GGA-PBEsol run on SnPbGe2 [Pmm2] finished: average volume per atom = 30.1 A^3/atom
GGA-PBEsol run on LaLuAl2O6 [R32], uniaxially strained by +1% along [0001] finished: cell length a = 5.287 Å, c-axis length = 12.95 Å, mass density = 7.370 g/cm³, mean distance to the closest neighbouring atom = 1.979 Å, shortest Lu nearest-neighbour distance = 2.222 Å, longest Lu–neighbour distance in the first coordination sphere = 2.222 Å
r2SCAN meta-GGA run on MnFePt2 [I-4m2] (remark: not the ground state; doubtful: it includes the strain energy of another functional's geometry) finished: heat of formation = -0.42 eV/atom
HSE06@PBE run on Ga3AlN4 [Pm], pressure: 15 GPa finished: calculated energy band gap = 4.32 eV; vs expt.: Ga3AlN4 (alloy, P63mc): band gap 3.95 eV (film, 106 nm, 300 K, spectroscopic ellipsometry)
DFT-LDA run on Ti3VO8 [Cm], biaxial ε∥ = -1%, (001) plane finished: max. atomic spin moment ms = 0.956 Bohr magnetons
GGA-PBE run on Rb2PtCl4 [P4/mmm] finished: B0 = 11 GPa
DFT-LDA run on brookite TiO2 [Pbca] finished: average volume per atom = 10.4 A^3/atom; vs expt.: volume 10.72 Å³/atom (diffraction)
HSE06@PBE run on chalcopyrite AgAlTe2 finished: calculated energy band gap = 1.86 eV; vs expt.: band gap 2.3 eV
PET-MAD-S 1.6 (machine-learned potential) run on BaHfSi3O9 [P-6c2], biaxial ε∥ = +1.6%, (0001) plane finished: average volume per atom = 14.5 A^3/atom; vs expt.: unstrained BaHfSi3O9 (P-6c2): volume 14.20 Å³/atom (diffraction)
DFT-LDA run on wurtzite SiGe, uniaxially strained by +2% along [1-100] finished: lowest zone-centre optic mode frequency (negative when imaginary) = 69.59 cm-1
rVV10 run on MoReTe4 [P-6m2], pressure: 4 GPa (remark: doubtful) finished: DOS at the Fermi level = 0.687 states/eV per atom
Stillinger-Weber (force field) run on Cd2ZnS2Se [I-4m2], +1% biaxial strain in the (001) plane finished: elastic strain energy = 1.660 meV per atom, avg. in-plane stress (+ = tension) = 1.100 GPa
r²SCAN+rVV10 run on Sc2InGaO6 [R3] (remark: doubtful: it includes the strain energy of another functional's geometry) finished: heat of formation = -2.94 eV/atom
PET-OMat-S (machine-learned potential) run on RhAl [P3m1] finished: B0 = 139 GPa
PBE+U run on K2MnCrF7 [Imma] finished: magnetization M = 0.73 μ_B/atom
GGA-PBEsol run on InGa4AsSb4 [R3m], biaxial ε∥ = -1%, (0001) plane finished: strain along the (0001) plane normal = 0.562 %